DFT results

crystal  space group  theory  T$_{CW}$ [K]  observed
EuZn$_{2}$P$_{2}$  P-3m1, no. 164  r2SCAN+U  31  Curie-Weiss temperature 27.9 K (along c, from the magnetic susceptibility, on a single crystal)
Ti$_{2}$AgAl  P4/mmm, no. 123  DFT (r2SCAN)  177  -
Ba$_{2}$FeO$_{4}$  I4/mmm, no. 139  DFT (r2SCAN)  514  -
europium hydride chloride  P4/nmm, no. 129  r2SCAN+U  -5.0  -